DFT results

* In3GaTeSe3 in Cm: r²SCAN+rVV10 (remark: doubtful: it includes the strain energy of another functional's geometry) energy of formation -0.59 eV/atom
* hexagonal diamond Si(11-20) surface, 5.7 Å film, hydrogen-capped: PW91 calculated band gap 2.25 eV; vs lab value: bulk Si (4-layer polytype, P63/mmc): band gap = 1.2 eV (optical transmission)